First-principles data

| Compound | Symmetry | System | Theory | Remark | Result | experiment |
|---|---|---|---|---|---|---|
| monoclinic AlP2N3 | C2/m, monoclinic | - | rev-vdW-DF2 | - | formation energy from the elements -0.3 eV/atom | - |
| orthorhombic ZrSb2 | Fddd, orthorhombic | - | LDA | - | DOS within ~0.2 eV of EF 0.678 states/eV per atom | - |
| ThRh2Si2 | I4/mmm | +1.2% biaxial strain in the (100) plane | GGA-PBEsol | - | lowest q = 0 optical phonon frequency ν_opt (minus sign if imaginary) 114.4 cm-1 | - |
| BiSbS2I2 | Pmn21 | +1.5% uniaxial strain along [100] | SevenNet-0+D3(BJ) (machine-learned potential) | - | E(ε) − E(0) 0.788 meV per atom; applied uniaxial stress (σ > 0 for tension) 0.575 GPa | - |
| monoclinic GaAlO3 | Cm, monoclinic | at p = 3 GPa | GGA-PBEsol | - | cell volume per atom 10 Å³/atom | - |
| hexagonal WMoSe4 | P-6m2, hexagonal | +2% biaxial strain in (0001), no Poisson relaxation | LDA | - | electron effective mass 0.68 m0 | - |
| A15 Mo3Ge | Pm-3n, cubic | - | MACE-MPA-0 (machine-learned potential) | - | cell volume per atom 15 Å³/atom | - |
| orthorhombic CsGeI2Br | Pmmm, orthorhombic | at p = 2 GPa | GGA-PBE | - | computed lowest direct bandgap 1.708 eV | - |
| cubic Ta4FeS8 | F-43m, cubic | - | r²SCAN | - | DOS within ~0.4 eV of EF 0.513 states/eV per atom; spin polarisation near the Fermi level -48.54 %; largest single-site spin moment (m_max) 3.355 Bohr magnetons | - |
| cubic MgO | Fm-3m, cubic | biaxial ε∥ = -1.2%, (111) plane | GGA-PBE | - | E(ε) − E(0) 3.621 meV per atom; average in-plane stress (tensile positive) -4.811 GPa | - |
| rhombohedral ZnGeN2 | R3m, rhombohedral | biaxial ε∥ = +0.8%, (0001) plane | GGA-PBE | - | cell volume per atom 12 Å³/atom | unstrained ZnGeN2 (Pna21): volume = 11.40 Å³/atom (diffraction) |
| galena (PbS) | Fm-3m | - | LDA | doubtful: the gap is so narrow that the bands may be crossed or inverted | computed band gap 0.1 eV | band gap = 0.4 eV (298 K) |
| orthorhombic Hf2TaGeO8 | Pmm2, orthorhombic | - | MS2 | - | DOS within ~0.4 eV of EF 0.173 states/eV per atom | - |
| ZrTiN2 | R-3m | - | r²SCAN | - | DOS within ~0.2 eV of EF 0.392 states/eV per atom; average vF 6.826 10⁵ m/s | - |
| In2GaNAs2 | Imm2 | - | PET-OMat-S (machine-learned potential) | - | polycrystalline shear modulus in the Voigt-Reuss-Hill approximation 31.02 GPa; Young's modulus (Voigt–Reuss–Hill average) 80.34 GPa | - |
| rock-salt PbSe | - | - | GW (G₀W₀@PBE) | - | computed lowest direct bandgap 0.486 eV | smallest direct gap = 0.29 eV (rocksalt, 300 K) |
| trigonal Hf2Sn2PtSe10 | P3m1, trigonal | - | rev-vdW-DF2 | - | a 3.787 Å; lattice parameter c 29.99 Å; density 7.040 g cm⁻³; mean nearest-neighbour (NN) spacing 2.670 Å | - |
| monoclinic Si3GeO8 | C2, monoclinic | - | rigid-ion Morse (force field) | - | cell volume per atom 14 Å³/atom | - |
| trigonal InAl2As3 | P3m1, trigonal | - | PET-OMAD-S (machine-learned potential) | - | cell volume per atom 25 Å³/atom | - |
| monoclinic HfTiN2 | C2, monoclinic | biaxial ε∥ = +1.2%, (001) plane | GGA-PBEsol | - | maximum first-shell bond length around hafnium 2.237 Å; out-of-plane strain normal to (001) -0.930 % | - |
| cubic GeIn | Pm-3m, cubic | - | GGA-PBEsol | - | computed band gap 0.0 eV | - |
| monoclinic HfWN | Cm, monoclinic | - | r²SCAN | - | cell volume per atom 13 Å³/atom | - |
| tetragonal CO2 | P42/mnm, tetragonal | at p = 4.5 GPa | PBEsol+U | - | cell volume per atom 8 Å³/atom | CO2 (Pa-3) at ambient pressure: volume = 14.82 Å³/atom (150 K, diffraction) |
| monoclinic VCuCl2F | C2/m, monoclinic | at p = 3 GPa | optB88-vdW+U | - | magnetic moment 0.0 Bohr magnetons per atom | - |